rVV10 predicts that SnPbS2 in Amm2 has a calculated smallest direct gap of 0.821 eV.

GGA-PBEsol gives an atomically thin sheet of MoWO6 (biaxial in-plane strain ε = +1.6%) a calculated smallest direct gap of 2.387 eV.

HSE predicts that niobium pentoxide in Pnma has a calculated smallest direct gap of 4.573 eV and a median energy of the optical transitions of 8.745 eV. In the lab, Nb2O5 (orthorhombic T-phase, Pbam) shows a band gap of 3.42 eV (powder, UV-vis spectroscopy).

HSE gives Ca3SrPo4 in Pm-3m ((110) biaxial strain, ε = +0.5%) a calculated smallest direct gap of 2.152 eV, a median energy of the optical transitions of 5.152 eV, an energy relative to the unstrained cell of 1.426 meV/atom and a mean in-plane stress, positive in tension of 0.312 GPa.

MN12-L predicts that As2SSe2 in R-3m (at 4 gigapascals) has a calculated smallest direct gap of 0.540 eV.

QSGW predicts that ZrHfPb2O6 in Fm-3m has a calculated smallest direct gap of 4.174 eV.

GGA-PBEsol gives ZrCdN2 in I41/amd (+0.5% [001] uniaxial strain) a calculated smallest direct gap of 1.623 eV.

r²SCAN+D3(BJ) gives C10H10Cl2CdN6O2 in P-1 (at 3 gigapascals) a calculated smallest direct gap of 2.592 eV.

GW (G0W0 from r²SCAN) gives SrCaSn2O6 in P4/mmm a calculated smallest direct gap of 3.790 eV and a median energy of the optical transitions of 10.99 eV.

HSE predicts that Pb3GeO5 in P-43m has a calculated smallest direct gap of 2.653 eV and a hole mass (harmonic mean over directions) of 0.660 m_e.

DD-PBE0 predicts that Rb6O2ClBr in Cmmm has a calculated smallest direct gap of 2.965 eV.

HSEsol gives an atomically thin sheet of ScGeBiTe4 a calculated smallest direct gap of 1.244 eV and a hole mass (harmonic mean over directions) of 0.388 m_e.

r²SCAN+D3(BJ) predicts that C16H4Cl4N4 in P-1 ((001) biaxial strain, ε = -0.5%) has a calculated smallest direct gap of 1.731 eV.

HSE predicts that Bi2Cu3KRb2 in R-3m has a calculated smallest direct gap of 1.824 eV.

evGW0@r²SCAN gives Ti2SnSrO6 in R3 (keeping the SrSnHf2O6 lattice) a calculated smallest direct gap of 3.692 eV.

HSE06+D3 gives C6H5BrN2 in P-1 a calculated smallest direct gap of 3.052 eV.

evGW0@r²SCAN predicts that C16H48Ge4Al2P2 in P-1 has a calculated smallest direct gap of 6.628 eV.

HSE predicts that CaO in P63/mmc has a calculated smallest direct gap of 5.133 eV and a median energy of the optical transitions of 10.39 eV. When CaO (phase not stated) is measured, the smallest direct gap is 6.88 eV (2 K, at X).

r²SCAN+D3(BJ) gives C2H7NS in Cc a calculated smallest direct gap of 4.069 eV.

B1WC gives C10H12P2 in P-1 a calculated smallest direct gap of 3.690 eV.

MGGAC predicts that YLi3As2 in P-3m1 (keeping the Li3AcAs2 lattice) has a calculated smallest direct gap of 1.983 eV.

TPSSh gives sulfur trioxide in P-421c a calculated smallest direct gap of 6.971 eV and a median energy of the optical transitions of 12.46 eV.

r²SCAN predicts that Rb2Ga2As2O in C2/m has a calculated smallest direct gap of 1.461 eV.

optB88-vdW gives NbAlPb2O6 in Fm-3m (-1.2% [110] uniaxial strain) a calculated smallest direct gap of 2.730 eV.

HSE06+D3 gives P2OS2 in C2/m a calculated smallest direct gap of 2.159 eV.

GW (G0W0 from r²SCAN) gives cubic antiperovskite SnCa3O ((110) biaxial strain, ε = +1.5%) a calculated smallest direct gap of 0.767 eV.

HSEsol gives AgCa2LiCl6 in R3 (at 1.5 gigapascals) a calculated smallest direct gap of 5.197 eV and a median energy of the optical transitions of 10.69 eV.

BEEF-vdW gives TaRb3Te4 in I-43m a calculated smallest direct gap of 1.389 eV.

evGW0@r²SCAN gives Cd4GeSiO8 in P2/m (+2.4% biaxial strain parallel to (010), zero out-of-plane strain) a calculated smallest direct gap of 1.730 eV.

HSE gives InSc3N4 in Imm2 (on the lattice of GaSc3N4) a calculated smallest direct gap of 3.071 eV.

r²SCAN gives MgGeP2 in I-42d (at 1.5 GPa) a calculated smallest direct gap of 1.676 eV. As measured, MgGeP2 (sphalerite, F-43m) at ambient pressure has a band gap of 2.0 eV.

HSE06+D3(BJ) gives C4Cl4S3 in P-1 a calculated smallest direct gap of 3.170 eV and a hole mass (harmonic mean over directions) of 3.872 m_e.